Calculated properties

Formula & Space group & Theory & Result & experiment \\
\hline
tetragonal Mo2AgLaO8 & I-4 & r²SCAN & elastic constant C16 11.0 GPa & - \\
Pt2As2O7 & Fd-3m & r2SCAN shifted to the HSE06 gap & RI (long-wavelength limit) 2.94; electronic contribution to the dielectric constant 8.63; n(589 nm) 3.27; threshold energy for direct absorption of 1 per micrometer 2.28 eV; theoretical absorption onset energy minus bandgap 0.18 eV; threshold energy for direct absorption of 10 per micrometer 2.44 eV & - \\
Cs2KCr2Cl7 & I4/mmm & HSE & maximum magnitude of the atomic-sphere moment μ(Cr) 3.50 μ_B & - \\
triclinic Co2CaTlBr8 & P-1 & r2SCAN+U+rVV10 & conduction-band effective mass 3.70 m₀ & - \\
AcAl(PO4)2 & C2/m & HSE & theoretical min. direct gap 6.92 eV; theoretical E_g^SOC 6.93 eV; theoretical minimum direct band gap with spin-orbit coupling 6.93 eV & - \\
Cu2Cd3Br8 & C2/m & r2SCAN+rVV10 & average net Bader charge per Cu atom 0.51 e; average net Bader charge per Cd atom 1.07 e; average net Bader charge per Br atom -0.53 e & - \\
orthorhombic Al2GeSe4 & Cccm & r²SCAN & Al 3p orbital occupancy per atom 1.7; Ge 4s orbital occupancy per atom 2.0; occupied Ge 4s band center relative to the valence band maximum -6.94 eV; Ge 4p orbital occupancy per atom 1.6; Se 4p orbital occupancy per atom 4.6; occupied Se 4p band center relative to the valence band maximum -2.20 eV & - \\
orthorhombic NiPrO3 & Pnma & r2SCAN+U & bulk resistivity times mean free path along the axis where the product is largest 38.5 ×10⁻¹⁶ Ω m²; spin polarization of the current 100 % & - \\
ZnTeO4 & C2/c & r²SCAN & theoretical E_g 2.2 eV & - \\
YScCu2As4 & P4mm & r²SCAN & mean Y Bader volume 14.8 Å3; mean Sc Bader volume 11.2 Å3; mean Cu Bader volume 12.8 Å3; mean As Bader volume 22.7 Å3 & - \\
YTa6Cl18 & R-3 & r2SCAN+rVV10 & effective mass of conduction electrons within the a–b plane 41 m₀; electron effective mass m_e* along the c direction 12 m₀ & - \\
orthorhombic Cu2BaS2 & Fddd & r2SCAN shifted to the HSE06 gap & refractive index n_a at 589 nm 3.04; index of refraction along b at a wavelength of 589 nm 2.99; refractive index at 589 nm for light polarized along c 3.35 & - \\
Sc5Mg2 & I4/mmm & r²SCAN & fractional change in magnetic moment per fractional change in volume 0.19; bulk modulus under hydrostatic loading 51.0 GPa & - \\
orthorhombic Mg2TeS4 & Fdd2 & r²SCAN & m*_DOS (electrons) 0.71 m₀; effective density of states in the conduction band at 300 K 1.5e+19 per cm³; energy difference between the first and second conduction bands 0.17 eV; m_h 1.0 m₀; m_dh* 1.5 m₀; hole effective density of states (Nv) at 300 K 4.7e+19 per cm³ & - \\
tetragonal AgPd3Y2Si4 & P-4m2 & r²SCAN & average net Bader charge per Y atom 1.77 e; average net Bader charge per Pd atom -1.27 e; average net Bader charge per Ag atom -0.48 e; average net Bader charge per Si atom 0.19 e & - \\
V2WS6 & C2/m & r2SCAN+rVV10 & average net Bader charge per V atom 1.55 e; average net Bader charge per W atom 1.54 e; average net Bader charge per S atom -0.77 e & - \\
tetragonal LaBa3B24 & P4/mmm & r²SCAN & density of states at the Fermi energy 0.050 per eV per atom & - \\
VIBr3 & Pmn21 & r2SCAN+U+rVV10 & conduction-band effective mass 4.70 m₀ & - \\
monoclinic AuRh3La6 & P21/m & r²SCAN & PDOS(E_F) of lanthanum 5d orbitals per eV per atom of La 0.64; PDOS(E_F) of lanthanum 4f orbitals per eV per atom of La 0.061; PDOS(E_F) of rhodium 4d orbitals per eV per atom of Rh 0.10; PDOS(E_F) of gold 5d orbitals per eV per atom of Au 0.036 & - \\
Gd2ZnPo2O6(SO4)2 & P-1 & r²SCAN & energy above hull (E_hull) 0.0 meV/atom; cohesive energy 4.86 eV/atom; theoretical density 6.23 g/cm^3; heat of formation with spin-orbit effects included -1.967 eV/atom & - \\
SrRhN & P42/mmc & r²SCAN & reflectance (λ = 450 nm) 44 %; reflectance (λ = 550 nm) 36 %; reflectance (λ = 633 nm) 51 %; reflectance (λ = 650 nm) 52 % & - \\
Ba2CeReO6 & C2/m & HSE & theoretical E_g 1.4 eV & - \\
tetragonal Pt2RuNb & P4/mmm & r²SCAN & bulk modulus 286 GPa & - \\
tetragonal Fe2CaSi2B & P4/mmm & r²SCAN & mean Ca Bader volume 12.3 Å3; mean Fe Bader volume 11.9 Å3; mean Si Bader volume 18.2 Å3; mean B Bader volume 10.1 Å3 & - \\
orthorhombic In2Pd3Mg3 & Immm & r²SCAN & d_NN(Mg–Pd) 2.71 angstrom; d_NN(Pd–In) 2.80 angstrom & - \\
tetragonal BiPdMg2 & P4/mmm & r²SCAN & average net Bader charge per Mg atom 1.53 e; average net Bader charge per Pd atom -2.16 e; average net Bader charge per Bi atom -0.91 e & - \\
tetragonal ZnCdSi2As4 & I-4 & r2SCAN shifted to the HSE06 gap & refractive index perpendicular to the c axis at 589 nm 3.83; refractive index at 589 nm for light polarized along c 3.90 & - \\
orthorhombic ZnPdYLa & Amm2 & r²SCAN & density of states at the Fermi energy 0.99 per eV per atom & - \\
tetragonal CrMnK2Cl6 & I4/m & r2SCAN+U+rVV10 & V/N 24 Å³ per atom & - \\
SrSnO3 & Cmcm & r²SCAN & zz component of the Sr electric-field-gradient tensor in its principal axis system 6.04 ×10²¹ V/m²; electric field gradient asymmetry η at the strontium nucleus 0.49; magnitude of C_Q(Sr) 44.6 MHz; highest pure quadrupole resonance frequency of strontium 7.28 MHz; zz component of the Sn electric-field-gradient tensor in its principal axis system 6.77 ×10²¹ V/m²; electric field gradient asymmetry η at the tin nucleus 0.42 & SrSnO3 (Pnma): field gradient asymmetry 0.73 (for Sr, by nuclear magnetic resonance), quadrupole coupling 31.6 MHz (for Sr, for ⁸⁷Sr, by nuclear magnetic resonance) \\
Ti3Ni5 & Ibam & r²SCAN & CIE 1976 lightness 79; CIE 1976 a* coordinate 1; yellowness (b*) -3; C* 3 & - \\
hexagonal Sn6Nb6Y & P6/mmm & r²SCAN & mean Y Bader volume 16.6 Å3; mean Nb Bader volume 17.6 Å3; mean Sn Bader volume 26.0 Å3 & - \\